{"formula": "SrCaSbI", "sg": "Pmmm", "xc": "PBEsol", "cell volume per atom [Å^3/atom]": 34}
{"formula": "ordered WS0.5Se1.5", "sg": "P3m1, no. 156", "xc": "rev-vdW-DF2", "theoretical Eg (direct) [eV]": 1.315}
{"formula": "BiSbS3", "case": "two-dimensional crystal, strained +6% along both in-plane axes", "xc": "HSE06@PBE", "remark": "doubtful", "electron affinity (EA) [eV]": 5.8}
{"formula": "cesium hexabromoplatinate", "sg": "Fm-3m, no. 225", "xc": "HSE06@PBE", "theoretical band gap [eV]": 2.5, "measured": "optical gap 1.88 eV (powder)"}
{"formula": "ZrSi4C5", "sg": "P3m1", "xc": "PBEsol", "CBM effective mass [m₀]": 0.68}
{"formula": "h-boron nitride", "xc": "r²SCAN+rVV10", "remark": "doubtful", "mh* (harmonic average over directions) [m₀]": 1.005}
{"formula": "wurtzite indium(III) arsenide", "xc": "SevenNet-l3i5+D3(BJ) (machine-learned potential)", "single-crystal elastic constant C44 [GPa]": 18.68, "Poisson's ratio (Voigt–Reuss–Hill average)": 0.329, "Vickers hardness predicted by an empirical model [GPa]": 3.144, "aggregate compressional wave velocity VP [km/s]": 3.847, "S-wave velocity of the polycrystalline material [km/s]": 1.942, "ΘD (elastic) [K]": 212.1, "measured": "InAs (F-43m): Poisson's ratio 0.3, Knoop hardness 330 kgf/mm² (298 K), longitudinal speed of sound 4.2 km/s, transverse speed of sound 2.35 km/s, Debye temperature 249 K (bulk value)"}
{"formula": "NaSb", "sg": "P4/mmm, no. 123", "xc": "SCAN", "cell volume per atom [Å^3/atom]": 25, "measured": "NaSb (P21/c): volume 29.80 Å³/atom (diffraction)"}
{"formula": "NiCoPt2", "sg": "Cmmm, no. 65", "case": "(010) in-plane biaxial strain of +2%", "xc": "PBEsol", "longest Ni–X distance (X = first-shell neighbor) [Å]": 2.726, "out-of-plane strain normal to (010) [%]": -2.378}
{"formula": "AlPS4", "sg": "I222", "case": "+0.8% biaxial strain in the (001) plane", "xc": "r²SCAN+D3(BJ)", "a-axis lattice constant [Å]": 5.655, "b [Å]": 5.678, "lattice parameter c [Å]": 9.088, "density ρ [g/cc]": 2.119, "⟨dNN⟩ [Å]": 2.085, "shortest S–X distance (X in the first shell) [Å]": 2.051}
{"formula": "TiMoSeS", "sg": "P3m1, no. 156", "case": "uniaxial strain ε = +1.5% along [11-20]", "xc": "PBEsol", "a-axis lattice constant [Å]": 3.260, "lattice parameter c [Å]": 6.574, "density ρ [g/cc]": 6.927, "⟨dNN⟩ [Å]": 2.458, "shortest Mo–X distance (X in the first shell) [Å]": 2.440, "longest Mo–X distance (X = first-shell neighbor) [Å]": 2.607}
{"formula": "ordered CoGa0.5Al0.5", "sg": "P4/mmm, no. 123", "xc": "PBE", "remark": "without LO-TO splitting", "ω_max(Γ) [cm^-1]": 355}
{"formula": "YGaAl2O6", "sg": "R32, no. 155", "xc": "PBEsol", "lowest ω_opt(Γ) (< 0 if imaginary) [cm^-1]": -170.7, "mean clamped-ion dielectric constant": 4.313}
{"formula": "ordered Zr0.5Ti0.5N", "sg": "R-3m, no. 166", "case": "(0001) in-plane biaxial strain of +1%", "xc": "LDA", "a-axis lattice constant [Å]": 3.119, "lattice parameter c [Å]": 14.95, "density ρ [g/cc]": 6.610, "⟨dNN⟩ [Å]": 2.167, "shortest Ti–X distance (X in the first shell) [Å]": 2.143, "longest Ti–X distance (X = first-shell neighbor) [Å]": 2.143}
{"formula": "ordered GaP0.125As0.875", "sg": "Pm, no. 6", "xc": "PET-OMAD-S (machine-learned potential)", "cell volume per atom [Å^3/atom]": 22}
{"formula": "copper thiophosphate", "sg": "Pc, no. 7", "xc": "PBEsol", "cell volume per atom [Å^3/atom]": 17, "measured": "Cu3PS4 (Pmn21): volume 17.52 Å³/atom (diffraction)"}
{"formula": "CsNa3Se6", "sg": "Cm", "xc": "PET-MAD-S 1.6 (machine-learned potential)", "E_f [eV/atom]": -0.8}
{"formula": "Ba2MgB6O12", "sg": "R-3", "case": "at 4.5 GPa", "xc": "PBE", "a-axis lattice constant [Å]": 7.061, "lattice parameter c [Å]": 16.30, "density ρ [g/cc]": 3.934, "⟨dNN⟩ [Å]": 1.520, "shortest O–X distance (X in the first shell) [Å]": 1.325, "longest O–X distance (X = first-shell neighbor) [Å]": 1.415, "measured": "Ba2MgB6O12 (R-3) at ambient pressure: a = 7.094, c = 16.721 Å (single crystal, single-crystal X-ray diffraction)"}
{"formula": "TaSi3C4", "sg": "P3m1, no. 156", "xc": "r2SCAN", "cell volume per atom [Å^3/atom]": 11}
{"formula": "NbMoCN", "sg": "P3m1, no. 156", "case": "(0001) in-plane biaxial strain of +1.2%", "xc": "r2SCAN", "average DOS within approximately ±0.2 eV of the Fermi level [states/eV per atom]": 0.335}
{"formula": "Au3Ag2Sn", "sg": "C2/m", "case": "+2.4% biaxial strain in the (001) plane", "xc": "PBEsol", "a-axis lattice constant [Å]": 9.210, "b [Å]": 4.990, "lattice parameter c [Å]": 5.671, "density ρ [g/cc]": 13.96, "⟨dNN⟩ [Å]": 2.811, "shortest Au–X distance (X in the first shell) [Å]": 2.802}
{"formula": "V2CN", "sg": "P4/mmm, no. 123", "case": "under 8 GPa", "xc": "PBEsol", "a-axis lattice constant [Å]": 2.874, "lattice parameter c [Å]": 4.066, "density ρ [g/cc]": 6.321, "⟨dNN⟩ [Å]": 2.033, "average of the 6 shortest interatomic distances from the V site [Å]": 2.033}
{"formula": "FeVS2Te2", "case": "sheet", "xc": "PBEsol", "a-axis lattice constant [Å]": 3.313, "b [Å]": 5.574, "⟨dNN⟩ [Å]": 2.368, "z_max − z_min of the atomic positions [Å]": 3.212}
{"formula": "A-lanthanum(III) oxide", "case": "(0001) in-plane biaxial strain of -2%", "xc": "PBEsol", "CBM effective mass [m₀]": 1.24}
{"formula": "ordered Sn0.5Si0.5S2", "sg": "F-43m, no. 216", "xc": "MACE-MPA-0 (machine-learned potential)", "lowest ω_opt(Γ) (< 0 if imaginary) [cm^-1]": -134.6}
{"formula": "NaCl-type mercuric telluride", "xc": "PET-MAD-S 1.6 (machine-learned potential)", "bulk modulus [GPa]": 52, "measured": "HgTe (4-coordinated): bulk modulus 42.3 GPa"}
{"formula": "Heusler LiPd2Ge", "sg": "Fm-3m, no. 225", "xc": "LDA", "cell volume per atom [Å^3/atom]": 13}
{"formula": "KNbO3", "sg": "Pm-3m", "xc": "GW (G0W0@PBE)", "theoretical Eg (direct) [eV]": 3.095}
{"formula": "InGa2AlSe6", "sg": "Cm, no. 8", "xc": "MACE-MPA-0+D3(BJ) (machine-learned potential)", "remark": "doubtful: it relaxed to a cell whose proportions differ from the given one's by over 8%", "GH [GPa]": 20.84, "aggregate Young's modulus Y (VRH) [GPa]": 55.54, "Poisson's ratio (Voigt–Reuss–Hill average)": 0.332, "aggregate compressional wave velocity VP [km/s]": 3.942, "S-wave velocity of the polycrystalline material [km/s]": 1.976, "ΘD (elastic) [K]": 230.4}
{"formula": "Cs2HgSe", "sg": "Fm-3m", "xc": "PBE+D3(BJ)", "remark": "without LO-TO splitting", "ω_max(Γ) [cm^-1]": 78}
{"formula": "In4Se3S", "sg": "P3m1", "case": "+1% biaxial strain in the (0001) plane", "xc": "PBE+D3(BJ)", "out-of-plane strain normal to (0001) [%]": -0.686}
{"formula": "Zr4Al3C6", "sg": "P6_3/mmc, no. 194", "case": "under 2.5 GPa", "xc": "r2SCAN", "cell volume per atom [Å^3/atom]": 12}